Simulation summary

SevenNet-0 (machine-learned potential) run on CaSc2HfO6 [P4/mmm] finished: enthalpy of formation = -2.8 eV per atom
GGA-PBE run on BaCaHf2O6 [Imm2, orthorhombic] finished: average electron effective mass = 0.83 m0
GGA-PBEsol run on Ti2GaSeS2 [C2], +2.4% uniaxial strain along [010], other dimensions held finished: mean nearest-neighbour distance = 2.476 angstrom, minimum distance from Ga to its nearest neighbors = 2.472 angstrom, maximum distance from Ga to its first-shell neighbors = 2.697 angstrom
GGA-PBE run on AgCuAu2Sn2 [Immm, orthorhombic], -2% (010) biaxial strain finished: maximum distance from Sn to its first-shell neighbors = 3.113 angstrom, relative change in the (010) interplanar spacing = 2.656 %
PBE+D3(BJ) run on CdI2-type MgBr2, -1% (0001) biaxial strain finished: lowest q = 0 optical phonon frequency ν_opt (minus sign if imaginary) = 93.53 cm^-1, average ε_∞ = 3.456
DFT-LDA run on Pb2SSe [R-3m] (remark: doubtful: the gap is so narrow that the bands may be crossed or inverted) finished: calculated direct gap E_g,dir = 0.049 eV; vs lab value: PbS0.5Se0.5 (alloy, Fm-3m): band gap = 0.33 eV (300 K)
MACE-MPA-0 (machine-learned potential) run on SnO2 [P3221] finished: lowest q = 0 optical phonon frequency ν_opt (minus sign if imaginary) = 75.49 cm^-1
HSE06@PBE run on MgZnSSe [P3m1, trigonal] finished: calculated direct gap E_g,dir = 2.636 eV
GGA-PBE run on MgGe3Zn2O6 [P3m1, trigonal] finished: hole conductivity effective mass (directional harmonic mean) = 0.955 m0
DFT-LDA run on TiTa2CN2 [P-6m2] finished: calculated energy gap = 0.0 eV
GGA-PBEsol run on luzonite-type In3GaAs4 [P-43m, cubic] finished: cell volume per atom = 27 Å^3/atom
PBE+D3(BJ) run on SeO2 [Pmc2_1, orthorhombic], -1% (001) biaxial strain finished: cell volume per atom = 15 Å^3/atom; vs lab value: unstrained SeO2 (P42/mbc): volume = 14.75 Å³/atom (286 K, diffraction)
GGA-PBEsol run on CuCo2InO4 [C2/m], +1% biaxial strain in the (001) plane finished: density of states within about 0.2 eV of the Fermi energy = 0.461 states/eV per atom, strain energy per atom = 1.707 meV per atom, mean in-plane normal stress in the tension-positive convention = 2.597 GPa
GGA-PBEsol run on PbSi5C5Sn [P3m1] finished: density = 5.258 g/cc, mean nearest-neighbour distance = 1.973 angstrom, cell parameter a = 3.163 angstrom, c-axis lattice parameter = 19.19 angstrom, average of the 4 shortest interatomic distances from the Pb site = 3.070 angstrom
GGA-PBEsol run on Fe9PtPd2 [Cmmm, orthorhombic], strained +3.6% in shear between [100] and [010] finished: mean nearest-neighbour distance = 2.573 angstrom, minimum distance from Pt to its nearest neighbors = 2.581 angstrom, maximum distance from Pt to its first-shell neighbors = 2.627 angstrom
GGA-PBEsol run on ScH2F [P4/mmm, tetragonal] finished: cell volume per atom = 15 Å^3/atom
GGA-PBE run on PdNi [P-6m2, hexagonal], (10-10) plane strained biaxially by +1.5%, remaining dimensions unchanged finished: mean nearest-neighbour distance = 2.660 angstrom, minimum distance from Ni to its nearest neighbors = 2.660 angstrom, maximum distance from Ni to its first-shell neighbors = 2.746 angstrom
GGA-PBE run on Sr2In2SnPb [P3m1], on the lattice of Sr2In2GaPb finished: density of states within about 0.2 eV of the Fermi energy = 0.310 states/eV per atom
CHGNet 0.3.0 (machine-learned potential) run on CoCuAl3 [I4mm, tetragonal], +1% (001) biaxial strain finished: strain energy per atom = 0.568 meV per atom, mean in-plane normal stress in the tension-positive convention = 0.735 GPa
PBE+U run on CuMnF4 [Cmmm] finished: net spin moment = 0.7 Bohr magnetons per atom
GGA-PBE run on SrNiCd [Pnma, orthorhombic] finished: enthalpy of formation = -0.1 eV per atom
GGA-PBEsol run on RePdAgIn [F-43m, cubic], using the MnPdAgIn cell parameters (remark: without LO-TO splitting) finished: highest optical phonon frequency at Γ = 168 cm^-1
GGA-PBE run on MgZnO2 [Pmc2_1, orthorhombic] finished: G_H = 44.25 GPa, VRH Young's modulus = 118.3 GPa
DFT-LDA run on SnSi3O8 [Cmmm, orthorhombic] finished: calculated direct gap E_g,dir = 2.864 eV
HSE06 hybrid DFT run on K2HgTiTe4 [I-42m], -3% biaxial strain in the (001) plane finished: calculated energy gap = 1.9 eV
GFN1-xTB (tight binding) run on Si7C [Amm2], -1.2% biaxial strain in the (001) plane finished: density of states within about 0.2 eV of the Fermi energy = 0.131 states/eV per atom, strain energy per atom = 2.406 meV per atom, mean in-plane normal stress in the tension-positive convention = -1.733 GPa
optB88-vdW run on BaSr2Sn3O9 [P4/mmm, tetragonal] finished: hole conductivity effective mass (directional harmonic mean) = 1.364 m0
GGA-PBE run on VO2 [I4_1/amd, tetragonal] finished: density = 4.163 g/cc, mean nearest-neighbour distance = 1.925 angstrom, cell parameter a = 3.769 angstrom, c-axis lattice parameter = 9.315 angstrom, minimum distance from V to any other atom = 1.925 angstrom; vs lab value: VO2 (monoclinic, P21/c): density = 4.65 g/cm³ (X-ray density)
r2SCAN meta-GGA run on WMoSe3Te, 2D sheet, +1.5% in-plane uniaxial strain perpendicular to the shortest lattice vector (remark: doubtful) finished: conduction band minimum below the vacuum level = 4.2 eV
GGA-PBEsol run on SnGeTe2, sheet finished: average electron effective mass = 0.11 m0
rev-vdW-DF2 run on BP [Fmm2, orthorhombic] finished: density = 2.102 g/cc, mean nearest-neighbour distance = 1.854 angstrom, cell parameter a = 3.216 angstrom, lattice parameter b = 7.389 angstrom, c-axis lattice parameter = 5.556 angstrom, average of the 3 shortest interatomic distances from the P site = 1.854 angstrom; vs lab value: BP (sphalerite, F-43m): density = 2.9 g/cm³ (low-temperature form)
DFT-LDA run on ZrSi3O8 [R3m, rhombohedral] finished: calculated energy gap = 4.4 eV